Task: estimate the HSE06 result for Br1 Cl3 Li2 Mg1 [Amm2, No. 38] (remark: doubtful).
Answer: hole conductivity effective mass (directional harmonic mean) 0.915 m_0

Q: What does SCAN give for As1 F8 P1 Tl2 [C2, No. 5] (remark: doubtful: it includes the strain energy of another functional's geometry)?
A: The enthalpy of mixing ΔH_mix from the C2 end members TlAsF4 and TlPF4 is 4.183 meV atom⁻¹.

Task: estimate the HSE06 result for Li2 Mg1 Si1 Te4 [I-42m, No. 121] (remark: without LO-TO splitting).
Answer: highest phonon wavenumber at q = 0 (without LO–TO splitting) 390 cm^-1

Q: What does r²SCAN give for Ge1 Sn1 V2 Zr2 [Imma, No. 74]?
A: The V/N is 18 A^3/atom.

Task: estimate the LDA result for Al2 Fe1 Mn1 [P4/mmm, No. 123] ((100)-plane biaxial strain: +2%, cell clamped out of plane).
Answer: magnetic moment 0.6 μB/atom
When unstrained Al2 Fe1 Mn1 (alloy, Pm-3m) is measured, the saturation moment per atom is 0.4725 μB (5 K, vibrating sample magnetometry).

Task: estimate the PET-OMat-S (machine-learned potential) result for Br1 N1 Th1 [P4/nmm, No. 129] ((001)-plane biaxial strain: -1.5%, cell clamped out of plane) (remark: doubtful: it relaxed to a cell whose proportions differ from the given one's by over 8%).
Answer: lowest optical-branch frequency at the BZ center (negative for an imaginary mode) 65.96 cm^-1

Q: What does PBEsol give for Au1 Mo1 Pt1 Ta1 [Pmmm, No. 47]?
A: The electronic DOS in a window of about ±0.2 eV centered on the Fermi energy is 0.920 states/eV per atom, the ⟨vF⟩ is 3.402 10⁵ m/s, the GH is 107.9 GPa, the E_VRH is 284.0 GPa, the VRH Poisson's ratio is 0.316 and the vL (polycrystal) is 4.781 km/s.

Task: estimate the MACE-MPA-0 (machine-learned potential) result for Au1 Ga1 La1 Zn2 [I4mm, No. 107].
Answer: ΔHf -0.6 eV atom⁻¹

Task: estimate the PBEsol result for O1 Si1 Sr3 [Imma, No. 74].
Answer: lattice parameter a 7.050 Å, lattice parameter b 9.989 Å, cell parameter along the c axis 7.091 Å, calculated density 4.082 g/cm³ and mean nearest-neighbour distance 2.647 Å

Q: What does MS-B86bl give for Al1 Co3 Hf2 [R-3m, No. 166]?
A: The V/N is 14 A^3/atom.

Q: What does r²SCAN give for Ge1 Pb4 S4 Se1 [R3m, No. 160]?
A: The conduction-band effective mass is 0.20 m_0.

Task: estimate the r²SCAN result for Al1 Cu2 S3 Se1 Tl1 [P1, No. 1].
Answer: lowest optical-branch frequency at the BZ center (negative for an imaginary mode) 61.76 cm^-1